1. ordered Mg0.5Cd0.25Zn0.25Te (Pmm2): PBEsol+U cell volume per atom 32.0 Å³/atom
2. ScAlO3 (P21/m): r2SCAN+D3(BJ)-ATM cell volume per atom 11.8 Å³/atom; vs expt.: ScAlO3 (Pnma): volume 9.30 Å³/atom (283 K, diffraction)
3. ScBiSbInO6 (R3), at 4 GPa: r2SCAN cell volume per atom 13.8 Å³/atom
4. BaMg5P4 (P-3m1), +0.75% uniaxial strain along [1-100]: MACE-MPA-0 (machine-learned potential) cell volume per atom 22.3 Å³/atom
5. SnC2N2S2 (P-1): r2SCAN+rVV10 cell volume per atom 19.5 Å³/atom; vs expt.: volume 19.85 Å³/atom (diffraction)
6. KAgHfF6 (P312): LDA cell volume per atom 16.4 Å³/atom
7. NaNbS3 (R-3): PBEsol cell volume per atom 22.1 Å³/atom
8. MgCdTe2 (P-4m2): LAK cell volume per atom 36.1 Å³/atom